How well do first-principles methods describe zinc-blende BP?

### C44
| source | value | notes |
|---|---|---|
| experiment | 160 GPa | zincblende, 298 K, Brillouin scattering |
| revTPSS | 188 GPa | calculated |
| WC | 187.7 GPa | calculated |
| GGA-PBEsol | 188.2 GPa | calculated |
| PBE0 | 201 GPa | calculated |
| LDA | 193.4 GPa | calculated |
| rVV10 | 184 GPa | calculated |
| vdW-DF-cx | 185 GPa | calculated |
| AM05 | 183.5 GPa | calculated |
| PBEsol+D3 | 184.2 GPa | calculated |
| GGA-PBE | 184.8 GPa | calculated |
| SevenNet-0 (machine-learned potential) | 89.09 GPa | calculated |
| optB86b-vdW | 185 GPa | calculated |
| PET-OMAD-S+D3(BJ) (machine-learned potential) | 161.4 GPa | calculated |
| MS2 | 204 GPa | calculated |

### Formation energy
| source | value | notes |
|---|---|---|
| experiment | -115 kJ/mol, or -0.598 eV per atom | formation enthalpy, give or take 0.024, from β-rhombohedral boron and white phosphorus, at 298 K, by fluorine combustion calorimetry |
| SevenNet-l3i5 (machine-learned potential) | -0.424 eV/atom | calculated |
| LDA | -0.451 eV/atom | calculated |
| r²SCAN | -0.484 eV/atom | calculated |
| LAK | -0.502 eV/atom | calculated |
| r2SCAN+D3 | -0.505 eV/atom | calculated |
| PET-OMAD-S (machine-learned potential) | -0.442 eV/atom | calculated |
| GGA-PBEsol | -0.44 eV/atom | calculated |
| GGA-PBE | -0.428 eV/atom | calculated |
| r2SCANh | -0.498 eV/atom | calculated |
| HSE | -0.493 eV/atom | calculated |
| PET-OMATPES (a learned potential that was trained on r2SCAN), at its own relaxed structure and not DFT's | -0.497 eV/atom | calculated |
| MS2 | -0.533 eV/atom | calculated |
| vdW-DF2 | -0.406 eV/atom | calculated |
| PBE0 | -0.495 eV/atom | calculated |

### Lattice constant a
| source | value | notes |
|---|---|---|
| experiment | 4.538 Å | - |
| GGA-PBEsol | 4.521 Å | calculated |
| r²SCAN | 4.532 Å | calculated |
| SCAN | 4.525 Å | calculated |
| BEEF-vdW | 4.548 Å | calculated |
| RPBE | 4.575 Å | calculated |
| r2SCAN+D4 | 4.521 Å | calculated |
| HSE | 4.524 Å | calculated |
| GGA-PBE | 4.547 Å | calculated |
| B3LYP | 4.562 Å | calculated |
| rev-vdW-DF2 | 4.542 Å | calculated |
| LDA | 4.493 Å | calculated |
| PBE0 | 4.524 Å | calculated |
| rVV10 | 4.566 Å | calculated |
| r2SCANh | 4.53 Å | calculated |

### Thermal expansion at 300 K
| source | value | notes |
|---|---|---|
| experiment | 3.65 10⁻⁶/K | zincblende |
| experiment | 3.2 10⁻⁶/K | zinc blende, 300 K, single-crystal XRD plus neutron powder diffraction |
| experiment | 2.9 10⁻⁶/K | 300 K |
| PBEsol, quasi-harmonic to first order | 3 10⁻⁶/K | calculated |
| LDA | 2.819 10⁻⁶/K | calculated |
| PBEsol, fully quasi-harmonic | 3 10⁻⁶/K | calculated |
| r²SCAN | 3.1 10⁻⁶/K | calculated |
| GGA-PBE | 3.107 10⁻⁶/K | calculated |
| r2SCAN, quasi-harmonic to first order | 3.1 10⁻⁶/K | calculated |
| GGA-PBEsol | 2.867 10⁻⁶/K | calculated |
| PET-OMAD-S (machine-learned potential) | 2.808 10⁻⁶/K | calculated |

### Cohesive energy
| source | value | notes |
|---|---|---|
| experiment | 5.14 eV per atom | with the zero-point energy taken out |
| experiment | 984 kJ/mol, or 5.1 eV per atom | heats of formation |
| experiment | 229 kcal/mol, or 4.97 eV per atom | four-coordinate structure |
| the RPA on formation and cohesion (on PBE's orbitals) | 4.96 eV/atom | calculated |
| AFQMC | 5.263 eV/atom | calculated |
| r²SCAN | 5.27 eV/atom | calculated |
| diffusion Monte Carlo, on the r2SCAN structure | 5.2 eV/atom | calculated |
| RPA, on the r2SCAN structure | 4.98 eV/atom | calculated |
| AFQMC on cohesion (with the RPA's size correction) | 5.26 eV/atom | calculated |
| the RPA on formation and cohesion (on PBEsol's orbitals) | 4.94 eV/atom | calculated |
| the RPA on formation and cohesion (on r2SCAN's orbitals) | 4.98 eV/atom | calculated |
| GGA-PBE | 5.29 eV/atom | calculated |
| diffusion Monte Carlo on cohesion (with LDA's fixed nodes) | 5.199 eV/atom | calculated |
| AFQMC, on the r2SCAN structure | 5.26 eV/atom | calculated |
| r2SCAN+rVV10 | 5.42 eV/atom | calculated |

### Electronic dielectric constant
| source | value | notes |
|---|---|---|
| experiment | 8.2 | zinc-blende |
| experiment | 8.6 | zincblende |
| experiment | 7.8 | 300 K |
| GGA-PBEsol | 9.306 | calculated |
| r²SCAN | 8.74 | calculated |
| LDA | 9.178 | calculated |
| r2SCANh | 8.42 | calculated |
| BLYP | 8.81 | calculated |
| GGA-PBE | 9.159 | calculated |
| r2SCAN, on the r2SCAN+D4 structure | 8.74 | calculated |
| r2SCAN, on the structure from r2SCAN | 8.74 | calculated |
| PBE0 | 8.26 | calculated |
| HSE06+D3 | 8.34 | calculated |
| r2SCAN0 | 8.12 | calculated |
| HSE | 8.35 | calculated |
| HSE06, on the structure from r2SCAN | 8.35 | calculated |
| PBE+D3(BJ) | 9.149 | calculated |